First-principles data

K2TaNbO6 [P4/mmm, No. 123] was studied in DFT (PBEsol), where its cell parameter a equals 3.988 Å, its lattice constant c equals 7.977 Å, its mass density equals 5.864 g/cm3, its mean nearest-neighbour (NN) spacing equals 2.157 Å, its shortest Ta nearest-neighbour distance equals 1.994 Å and its longest Ta bond length in the first coordination shell equals 1.997 Å. Within DFT-LDA, Ni2CN [P4/mmm, No. 123] is found to have a density of electronic states g(E) within roughly 0.2 eV on either side of the Fermi level of 0.768 states/eV per atom and an average band velocity magnitude at EF of 3.435 10⁵ m/s. Al8C3Ge3 [C2/m, No. 12] was studied in PW91 (remark: doubtful: it includes the strain energy of another functional's geometry), where its formation energy equals 0.13 eV/atom. Measurements on SiC (P63mc) find a volume of 10.34 Å³/atom (diffraction). 2H-SiC (initialized in the wurtzite phase) was studied in SCAN, where its average volume per atom equals 10.4 Å³ per atom. Ti4InAlC2 [P-6m2, No. 187] was studied in DFT (PBE), where its density of electronic states g(E) within roughly 0.2 eV on either side of the Fermi level equals 0.328 states/eV per atom. Within DFT (PBEsol), Sr3Zr3Co2Ni2 [Cm, No. 8] is found to have a cell parameter a of 14.28 Å, a b of 3.602 Å, a lattice constant c of 9.925 Å, a mass density of 5.613 g/cm3, a mean nearest-neighbour (NN) spacing of 2.576 Å and an interaxial angle β in the conventional cell of 116.5 deg. Within PBE+rVV10L, PbZrO3 [P4mm] (remark: doubtful: it includes the strain energy of another functional's geometry) is found to have an energy difference ΔE with respect to the Pm-3m phase of -31.50 meV/atom. Ge7C [P-43m] was studied in DFT (PBE), where its mass density equals 5.258 g/cm3, its mean nearest-neighbour (NN) spacing equals 2.256 Å, its cell parameter a equals 5.478 Å and its average Ge-site bond length (first coordination sphere) equals 2.380 Å. GeSiO4 [Cmmm, No. 65] was studied in SevenNet-l3i5+D3(BJ) (machine-learned potential), where its average volume per atom equals 8.6 Å³ per atom. Within MACE-MPA-0 (machine-learned potential), Eu2AgCuAs2 [P-6m2, No. 187] is found to have a single-crystal elastic constant C44 of 27.39 GPa, a Hill-averaged Poisson ratio of 0.278, a polycrystalline longitudinal sound velocity of 3.542 km/s, a polycrystalline transverse sound velocity of 1.963 km/s and a θD from the mean sound velocity of 228.7 K. Within RPBE, BaPbZr2O6 [Pmm2, No. 25] (under +6.75% shear between [001] and [100]) is found to have a theoretical E_gap of 3.31 eV. HfTaC2 [P4/mmm] was studied in DFT (PBEsol), where its B0 equals 299 GPa.